Simulation summary

[LDA] (110) orthorhombic Zn2CdS3 surface (#36), d_slab = 11.7 Å: theoretical direct band gap = 1.929 eV
[HISS] orthorhombic LaSeCl (#62): theoretical direct band gap = 2.439 eV
[GAM] (11-20) rhombohedral Fr2HCl surface (#166), d_slab = 14.2 Å: theoretical direct band gap = 2.339 eV
[HISS+SOC] Pb3SnS3Se (R3m): theoretical direct band gap = 0.259 eV
[HISS] (11-20) rhombohedral ordered Hg0.25Zn0.75S0.75Se0.25 surface (#160), d_slab = 5.9 Å: theoretical direct band gap = 3.148 eV
[HSE06] (001) monoclinic RbHgBr3 surface (#12), d_slab = 15.3 Å: theoretical direct band gap = 3.587 eV
[HSE06] (110) orthorhombic Ag2CdGeSe2Te2 surface (#42), d_slab = 15.3 Å: theoretical direct band gap = 1.600 eV
[HSE06] (100) orthorhombic WTiO4 surface (#18), d_slab = 9.3 Å: theoretical direct band gap = 1.007 eV
[HISS] (11-20) rhombohedral V2Ru3Ge2 surface (#160), d_slab = 6.2 Å (remark: doubtful): theoretical direct band gap = 0.338 eV
[HSE06] tetragonal Cs2AgCuBr6 (#139): theoretical direct band gap = 0.854 eV
[HISS] (100) orthorhombic NaSr3Sb2H surface (#71), d_slab = 4.7 Å: theoretical direct band gap = 1.527 eV
[HSE06] (010) monoclinic Sr2Sc2O5 surface (#12), d_slab = 4.1 Å: theoretical direct band gap = 4.002 eV
[GW (G0W0 from r2SCAN)] monoclinic ordered BiSbS0.5Te2.5 (#10): theoretical direct band gap = 0.391 eV
[GLLB-SC] monoclinic ordered In0.25Al0.75P0.5As0.5 (#8): theoretical direct band gap = 2.869 eV
[HISS] (11-20) hexagonal LaScO3 surface (#187), d_slab = 8.9 Å: theoretical direct band gap = 2.780 eV; vs experiment: bulk LaScO3 (Pnma): band gap = 6.0 eV (onset of optical conductivity)
[HSE06] (100) tetragonal ordered GaP0.2As0.4Sb0.4 surface (#119), d_slab = 6.2 Å: theoretical direct band gap = 0.903 eV